First-principles data

compound, space group, case, theory, remark, result, expt.
tetragonal YGaN2, "P-4m2, No. 115", -, DFT (PBEsol), -, C13 120.1 GPa; C33 171.8 GPa; C44 26.45 GPa; polycrystalline Poisson's ratio ν (Hill average) 0.391; polycrystalline longitudinal elastic wave velocity v_l 5.814 km s⁻¹; transverse wave speed c_T in a polycrystalline solid 2.462 km s⁻¹, -
B2 CuZn, -, 4 GPa, PBE+D3, -, average DOS within approximately ±0.2 eV of the Fermi level 0.239 states/eV per atom; average Fermi velocity 13.66 10⁵ m/s, -
hexagonal HfNbN2, "P-6m2, No. 187", -, DFT (r2SCAN), -, E_f -1.54 eV/atom, -
Pt2Ga3, P-3m1, -, DFT (r2SCAN), -, average DOS within approximately ±0.2 eV of the Fermi level 0.227 states/eV per atom; direction-averaged ω_p 5.446 eV; free-carrier plasma energy in the ab plane 6.015 eV; ω_p ∥ c 4.075 eV; ρ × λ (directional average) 15.29 10⁻¹⁶ Ω m²; ρλ perpendicular to the c-axis 12.68 10⁻¹⁶ Ω m², -
tetragonal In2GaP2As, "I-4m2, No. 119", -, DFT (PBEsol), without LO-TO splitting, ω_max(Γ) 327 cm⁻¹, -
rock-salt calcium sulphide, -, (001)-plane biaxial strain: +0.8%, DFT (PBEsol), -, computed direct band gap 3.010 eV, "unstrained CaS (NaCl structure, Fm-3m): smallest direct gap 5.34 eV (2 K, at X)"
cubic zirconium mononitride, -, (001)-plane biaxial strain: -3%, DFT (PBEsol), -, ρ 7.781 g/cc; mean nearest-neighbour distance 2.208 Å; min. Zr–1NN distance 2.208 Å; maximum first-shell bond length around zirconium 2.303 Å; perpendicular strain ε_⊥ along the (001) normal 1.188 %, unstrained ZrN (Fm-3m): density 7.4 g/cm³
calcite CaCO3, R-3c, -, HSE06@PBE, -, computed E_g 7.22 eV, -
antifluorite lithium selenide, -, (111)-plane biaxial strain: +2%, DFT (PBEsol), without LO-TO splitting, ω_max(Γ) 345 cm⁻¹, -
rhombohedral magnesium germanium nitride, "R3m, No. 160", (0001)-plane biaxial strain: +0.75%, PET-MAD-S 1.6 (machine-learned potential), -, "strain energy E_s 1.523 meV atom⁻¹; average in-plane normal stress (+ tensile, − compressive) 2.590 GPa", -
trigonal Nb2WCN2, "P3m1, No. 156", -, DFT (r2SCAN), -, "bulk resistivity × MFP, c direction 75.28 10⁻¹⁶ Ω m²", -
delta-Al3Ni2, "P-3m1, No. 164", uniaxial strain ∥ [0001]: +1%, DFT (PBEsol), doubtful, strain energy E_s 1.242 meV atom⁻¹, -
Mg3Sb2, P-3m1, -1.5% biaxial strain in the (0001) plane, PBE+D2, -, computed E_g 0.31 eV, "unstrained Mg3Sb2 (hexagonal, P-3m1): band gap 0.82 eV"
tetragonal YRu2Ge2, "I4/mmm, No. 139", -, DFT (PBEsol), without LO-TO splitting, ω_max(Γ) 296 cm⁻¹, -
hexagonal ordered Zr0.5Ti0.5N, "P-6m2, No. 187", at the lattice parameters of ZrMoN2, DFT (r2SCAN), -, average DOS within approximately ±0.2 eV of the Fermi level 0.440 states/eV per atom; average Fermi velocity 3.741 10⁵ m/s; direction-averaged ω_p 4.525 eV; free-carrier plasma energy in the ab plane 3.903 eV; ω_p ∥ c 5.564 eV; ρ × λ (directional average) 11.14 10⁻¹⁶ Ω m², -
V, Im-3m, at 12 GPa, DFT (r2SCAN), doubtful, intrinsic resistivity at 300 K 24.4 uOhm cm, V (Im-3m) at ambient pressure: resistivity 19.6 μΩ cm (electrical conductivity)
magnesia, -, (111)-plane biaxial strain: -3.6%, DFT (PBEsol), -, K_0 200 GPa, unstrained MgO (Fm-3m): bulk modulus 160.3 GPa (isothermal)
rhombohedral InVNAs, "R3m, No. 160", -, PET-OMat-S (machine-learned potential), without LO-TO splitting, ω_max(Γ) 550 cm⁻¹, -
rock-salt titanium monocarbide, -, uniaxial strain ∥ [111]: -1%, GFN1-xTB (tight binding), -, atomic volume 9.8 Å^3/atom, unstrained TiC (Fm-3m): volume 10.13 Å³/atom (diffraction)
HfSi2, Cmcm, on the lattice of TiSi2, vdW-DF-cx, -, average DOS within approximately ±0.2 eV of the Fermi level 0.181 states/eV per atom, -
CuY, Pm-3m, -, PET-OMAD-S (machine-learned potential), -, Voigt–Reuss–Hill shear modulus 33.67 GPa; modulus of elasticity (Hill average) 87.45 GPa; C11 111.9 GPa; C12 52.62 GPa; C44 36.68 GPa; polycrystalline Poisson's ratio ν (Hill average) 0.299, "C11 113.4 GPa (300 K, experiment quoted from Morris et al. 2004), C12 48.4 GPa (300 K, experiment quoted from Morris et al. 2004), C44 32.3 GPa (300 K, experiment quoted from Morris et al. 2004), Poisson's ratio 0.3 (from measured elastic constants)"
Hf4Ni4SnGe3, P-43m, -, DFT (PBEsol), -, atomic volume 16.7 Å^3/atom, -
aluminum nitride, -, (0001)-plane biaxial strain: +4.5%, GW (G₀W₀@PBE), -, computed E_g 4.81 eV, unstrained AlN (P63mc): band gap 6.0 eV (direct)
AlBAs2, P-4m2, at 6 GPa, DFT (PBEsol), -, atomic volume 17.1 Å^3/atom, -